Simulation summary

formula & space group & system & method & remark & result & lab value \\
\hline
PtAuIn₄ & #166 & (112̄0) surface, t_film = 7.0 Å & GGA-PBE & doubtful & mean density of states in a window of roughly ±0.2 eV centred on EF 0.442 states/eV per atom & - \\
Mg₃MnO₄ & #12 & substitutional aluminum on the manganese site, 1 out of 6 & GGA-PBEsol & doubtful: the moment doesn't fit the electron count, so bands are partly filled on this k-mesh & total spin moment ms of the cell 4.987 Bohr magnetons; maximum local spin moment 3.937 Bohr magnetons & - \\
CsCaCl₃ & #65 & neutral lithium interstitial defect, 30-atom supercell, -1.5% in-plane biaxial strain, (110)-oriented in the ordered crystal's frame, pure-element reservoirs & PBE+D3(BJ) & doubtful: it includes the strain energy of another functional's geometry & defect formation energy 1.95 eV & - \\
ordered InSe₀.₅S₀.₅ & #164 & - & MACE-MPA-0+D3(BJ) (machine-learned potential) & - & bulk modulus B 33 GPa & - \\
SnP & #164 & (112̄0) surface, t_film = 6.2 Å & BLYP & - & conduction band minimum below the vacuum level 3.92 eV & - \\
AgPS₃ & #12 & (110) surface, t_film = 5.7 Å & GGA-PBE & - & avg. NN distance rNN 2.119 Å; slab thickness d between the centres of the outermost atoms 3.428 Å; shortest interatomic distance 1.992 Å & - \\
Fe₇Co₅Pt₂ & #65 & - & optB88-vdW & doubtful: it includes the strain energy of another functional's geometry & formation energy -0.02 eV per atom & - \\
ZrO₂ & - & (001)-oriented film, with a thickness of about 8 Å & LDA & - & ionization potential 5.49 eV & - \\
InGaAlAs₃ & #156 & (112̄0) surface, t_film = 4.2 Å & HSE & - & computed VBM–CBM gap 2.38 eV & - \\
AgMg₂GaS₄ & #31 & - & PET-MAD-S 1.6 (machine-learned potential) & - & formation energy -1.17 eV per atom & - \\
ordered Hf₀.₅Zr₀.₅O₂ & #7 & (010) surface, t_film = 5.2 Å & rev-vdW-DF2 & - & conduction band minimum below the vacuum level 3.60 eV & - \\
ordered Rb₀.₅K₀.₅Ba₃ & #187 & - & PET-OMat-S (machine-learned potential) & - & atomic volume 68.7 Å^3/atom & - \\
ordered ScTa₀.₅Nb₀.₅O₄ & #71 & (001) surface, t_film = 3.4 Å & r²SCAN & - & computed VBM–CBM gap 2.57 eV & - \\
SnSb₂S₂Te₂ & #160 & - & rev-vdW-DF2 & - & a-axis lattice constant 4.161 Å; c lattice constant 39.23 Å & - \\
Si2CO2 & I-4m2 & - & HSE06@PBE & - & computed Eg (direct) 4.090 eV & - \\
ordered Hf₀.₅Zr₀.₅Si & #11 & - & WC & doubtful: it includes the strain energy of another functional's geometry & formation energy -0.95 eV per atom & - \\
hcp Ag & P63/mmc & (0001) surface, 9.5 Å film & LDA & - & mean density of states in a window of roughly ±0.2 eV centred on EF 0.303 states/eV per atom & - \\
Pd & - & (110) film, about 8 Å thick & GGA-PBE & - & WF 4.77 eV & - \\
MnBiFeRuO6 & R3 & - & CHGNet 0.3.0 (machine-learned potential) & not the ground state & elastic modulus C44 33.62 GPa; highest Γ-point phonon frequency of the simulation cell 531.5 cm-1; VRH Poisson's ratio 0.364; polycrystalline longitudinal sound velocity 4.673 km/s; transverse sound velocity vt of the polycrystalline aggregate 2.163 km/s; Debye temperature (elastic) 316.4 K & - \\
NbWS₃Se & #156 & substitutional iron on the niobium site, 1 out of 4 & LDA & doubtful & mean density of states in a window of roughly ±0.4 eV centred on EF 0.172 states/eV per atom & - \\
Ir & - & (110) surface, t_film = 8.2 Å & revPBE & doubtful: it includes the strain energy of another functional's geometry & surface energy σ 2.65 J/m^2 & - \\
Ti₃WAl₈ & #38 & substitutional vanadium on the titanium site (site 2 of 3), 1 out of 9 & PET-OMat-S (machine-learned potential) & - & substitution energy 0.74 eV & - \\
beta-MgCl₂ & - & - & SevenNet-0+D3(BJ) (machine-learned potential) & - & atomic volume 22.5 Å^3/atom & volume 22.68 Å³/atom (diffraction) \\
EuGe2-type CaSi2 & P-3m1 & (11-20) surface, 7.7 Å film & GGA-PBE & - & WF 4.07 eV & - \\
AgZn₃ & #187 & (112̄0) surface, t_film = 8.6 Å & GGA-PBE & doubtful & mean density of states in a window of roughly ±0.2 eV centred on EF 0.318 states/eV per atom & - \\
ordered Sn₁.₅Ge₀.₅C & #156 & (112̄0) surface, t_film = 3.7 Å & LDA & - & ionization potential 4.94 eV & - \\
ordered MoTe₀.₇₅S₀.₂₅Se & - & nanosheet & Stillinger-Weber (force field) & - & E_mix (reference: MoSSe and MoTeSe sheets of the same type) 15.01 meV atom⁻¹ & - \\
BiSb₃Te₆ & #8 & neutral antimony vacancy (site 1 of 3), 30-atom supercell, referenced to the pure elements & MACE-MPA-0 (machine-learned potential) & doubtful: it includes the strain energy of another functional's geometry & defect formation energy 0.65 eV & - \\
Cs₂CdCl₃F & #107 & - & LDA & doubtful: it includes the strain energy of another functional's geometry & excess enthalpy over a mechanical mixture of I4/mmm Cs₂CdCl₄ and I4/mmm Cs₂CdF₄ 56.57 meV atom⁻¹ & - \\
TiSnSe₄ & #164 & substitutional bromine on the selenium site (next to 3 Ti), 1 out of 16 & PBE+D3(BJ) & - & substitution energy -0.63 eV & - \\
B27 TiSi & - & (010) surface, t_film = 9.1 Å & GGA-PBE & doubtful: it includes the strain energy of another functional's geometry & surface energy σ 1.92 J/m^2 & - \\
TaNbW2S8 & Pmm2 & Bi substituting for W (site 2 of 2), 1 in 4 & PBE+D3(BJ) & - & a-axis lattice constant 3.326 Å; lattice parameter b 11.98 Å; c lattice constant 5.730 Å; average distance from the dopant site to its 6 nearest neighbors 2.664 Å; ΔV/V (per-atom volumes) 5.390 % & - \\